First-principles data

Cd7Se3Te4 [R3m, No. 160], S(Te) (site 1 of 4), 1 in every 12 substituted by r2SCAN meta-GGA → calculated largest spacing between adjacent energy levels near the Fermi level 0.633 eV, calculated occupied-unoccupied gap 0.633 eV
Ag2PtF6 [R-3, No. 148] by HSE06 hybrid DFT → calculated largest spacing between adjacent energy levels near the Fermi level 4.031 eV, calculated occupied-unoccupied gap 4.031 eV
zincblende zinc(II) selenide, C(Zn), 1 in every 16 substituted by DFT-LDA → calculated largest spacing between adjacent energy levels near the Fermi level 1.029 eV, calculated occupied-unoccupied gap 1.029 eV [experiment: undoped ZnSe (F-43m): band gap 2.58 eV (298 K, direct)]
BaHgSe2 [Pmc21, No. 26], Cl(Se) (site 4 of 4), 1 in every 16 substituted by r2SCAN+D3(BJ) → calculated largest spacing between adjacent energy levels near the Fermi level 0.242 eV, calculated occupied-unoccupied gap 0.000 eV [experiment: undoped BaHgSe2 (Pmc21): band gap 1.56 eV (optical diffuse reflectance spectroscopy)]
WMo3Se8 [P-6m2, No. 187] by HSE06+D3(BJ) → calculated largest spacing between adjacent energy levels near the Fermi level 1.106 eV, calculated occupied-unoccupied gap 1.106 eV
orthorhombic LaGaO3 [Pnma], Sr substituting for La, 1 in 8 by RS-DDH (remark: doubtful: the k-mesh, or the interpolation on it, may be too coarse) → calculated largest spacing between adjacent energy levels near the Fermi level 5.014 eV [experiment: undoped LaGaO3 (orthorhombic perovskite, Pnma): band gap 4.4 eV]
Ba2BiTaO6 [R-3], In substituting for Bi, 1 in 4 by HSE06 hybrid DFT → calculated largest spacing between adjacent energy levels near the Fermi level 3.639 eV, calculated occupied-unoccupied gap 3.639 eV [experiment: Ba2BiTaO6 (R-3): band gap 3.2 eV (film, 40 nm, optical absorption)]
Ga2TeSe [P-6m2], neutral Ga vacancy (next to 1 Ga and 3 Se), 32-atom cell by HSE06+D3(BJ) → calculated largest spacing between adjacent energy levels near the Fermi level 0.524 eV, calculated occupied-unoccupied gap 0.000 eV [experiment: GaTe0.5Se0.5 (alloy, monoclinic, C2/m): band gap 1.8 eV (nanostructure, photoluminescence)]
GST124 [R3m, No. 160], Y(Sb) (site 1 of 2), 1 in every 8 substituted by optB88-vdW → calculated largest spacing between adjacent energy levels near the Fermi level 0.278 eV, calculated occupied-unoccupied gap 0.278 eV
RaSrNiWO6 [F-43m, No. 216], S(O), 1 in every 24 substituted by HSE06 hybrid DFT (remark: not the ground state) → calculated largest spacing between adjacent energy levels near the Fermi level 3.222 eV, calculated occupied-unoccupied gap 3.222 eV, total spin moment m_s of the cell 8 μB, largest local magnetic moment (spin contribution) 1.779 μB
K2Li2RhO4 [C2/m, No. 12] by MS1 → calculated largest spacing between adjacent energy levels near the Fermi level 1.478 eV, calculated occupied-unoccupied gap 0.000 eV
KMgCuS2 [P-1], P substituting for S, 1 in 12 by HSE06 hybrid DFT → calculated largest spacing between adjacent energy levels near the Fermi level 1.949 eV, calculated occupied-unoccupied gap 1.208 eV, total spin moment m_s of the cell 1 μB, largest local magnetic moment (spin contribution) 0.260 μB
CaMg2AsBi [P3m1] by HSE06 hybrid DFT → calculated largest spacing between adjacent energy levels near the Fermi level 1.150 eV, calculated occupied-unoccupied gap 1.150 eV
InGa4Al3Se8 [P3m1, No. 156] by HSE06+D3 → calculated largest spacing between adjacent energy levels near the Fermi level 1.905 eV, calculated occupied-unoccupied gap 1.905 eV
Zn4Se3Te [Amm2, No. 38] by DD-RSH-CAM → calculated largest spacing between adjacent energy levels near the Fermi level 2.213 eV, calculated occupied-unoccupied gap 2.213 eV
Mg3Cd2Zn2O7 [Cm, No. 8], Ag(Zn) (site 1 of 2), 1 in every 6 substituted by r2SCAN meta-GGA → calculated largest spacing between adjacent energy levels near the Fermi level 0.734 eV, calculated occupied-unoccupied gap 0.103 eV
kesterite Cu2ZnGeS4 [I-4], Ga substituting for Zn, 1 in 4 by DFT (PBEsol) → calculated largest spacing between adjacent energy levels near the Fermi level 0.374 eV, calculated occupied-unoccupied gap 0.000 eV [experiment: undoped Cu2ZnGeS4 (I-4): band gap 2.07 eV (300 K, optical transmission)]
cubic dicalcium stannide by HSE06 hybrid DFT → calculated largest spacing between adjacent energy levels near the Fermi level 1.049 eV, calculated occupied-unoccupied gap 1.049 eV [experiment: Ca2Sn (Pnma): band gap 0.9 eV (298 K)]
Ag3In2GaSe6 [C2], neutral In-on-Ag antisite (site 1 of 4), 24-atom cell by HSE06 hybrid DFT → calculated largest spacing between adjacent energy levels near the Fermi level 0.780 eV, calculated occupied-unoccupied gap 0.780 eV
LiNbO3-type MgTiO3 [R3c] by DFT (PBEsol) → calculated largest spacing between adjacent energy levels near the Fermi level 3.422 eV, calculated occupied-unoccupied gap 3.422 eV [experiment: MgTiO3 (R-3): band gap 3.7 eV (298 K)]
MgGa2SnAs4 [I-42m, No. 121], Hg(Ga), 1 in every 10 substituted by HSE06 hybrid DFT → calculated largest spacing between adjacent energy levels near the Fermi level 0.978 eV, calculated occupied-unoccupied gap 0.000 eV
Ba2LaTaO6 [R-3], Pd substituting for Ta, 1 in 4 by HSE06 hybrid DFT → calculated largest spacing between adjacent energy levels near the Fermi level 2.397 eV, total spin moment m_s of the cell 1 μB, largest local magnetic moment (spin contribution) 0.442 μB
Cd5HgSSe5 [R3, No. 146], neutral Cd(i), supercell size: 24 atoms by HSE06 hybrid DFT → calculated largest spacing between adjacent energy levels near the Fermi level 1.196 eV, calculated occupied-unoccupied gap 1.196 eV
PtSSe, two-dimensional crystal by HSE12s+SOC → calculated largest spacing between adjacent energy levels near the Fermi level 2.043 eV, calculated occupied-unoccupied gap 2.043 eV
spinel zinc gallate, Se(Zn), 12.5% Se doping by vdW-DF-cx (remark: doubtful) → calculated largest spacing between adjacent energy levels near the Fermi level 1.397 eV
2H-silver aluminum oxide, Se(O), 1 in every 16 substituted by vdW-DF-cx → calculated largest spacing between adjacent energy levels near the Fermi level 1.181 eV, calculated occupied-unoccupied gap 1.181 eV [experiment: undoped AgAlO2 (orthorhombic β, Pna21): band gap 2.95 eV]
tetradymite-type Bi2Te2Se [R-3m], Si substituting for Te, 1 in 14 by HSE06+D3(BJ) (remark: doubtful) → calculated largest spacing between adjacent energy levels near the Fermi level 0.553 eV [experiment: undoped Bi2Te2Se (R-3m): band gap 0.3 eV]
Zn7S4Se3 [Cm, No. 8], neutral V(S) (site 1 of 4), supercell size: 28 atoms by HSE06 hybrid DFT → calculated largest spacing between adjacent energy levels near the Fermi level 2.772 eV, calculated occupied-unoccupied gap 2.772 eV
Hg3Zn3SeTe5 [Pm, No. 6] by HSE06 hybrid DFT → calculated largest spacing between adjacent energy levels near the Fermi level 0.674 eV, calculated occupied-unoccupied gap 0.674 eV
NiO [R-3m], V substituting for Ni, 1 in 26 by HSE06 hybrid DFT → calculated largest spacing between adjacent energy levels near the Fermi level 2.420 eV, calculated occupied-unoccupied gap 2.052 eV, total spin moment m_s of the cell 1 μB, largest local magnetic moment (spin contribution) 2.391 μB [experiment: undoped NiO (R-3m): band gap 4.0 eV (powder, O K-edge x-ray emission and absorption)]
Pb2Cd2SnSe5 [C2/m, No. 12] by HSE06 hybrid DFT → calculated largest spacing between adjacent energy levels near the Fermi level 0.835 eV, calculated occupied-unoccupied gap 0.835 eV
Cd3ZnSe4 [Pmm2, No. 25] by SCAN+rVV10 → calculated largest spacing between adjacent energy levels near the Fermi level 0.992 eV, calculated occupied-unoccupied gap 0.992 eV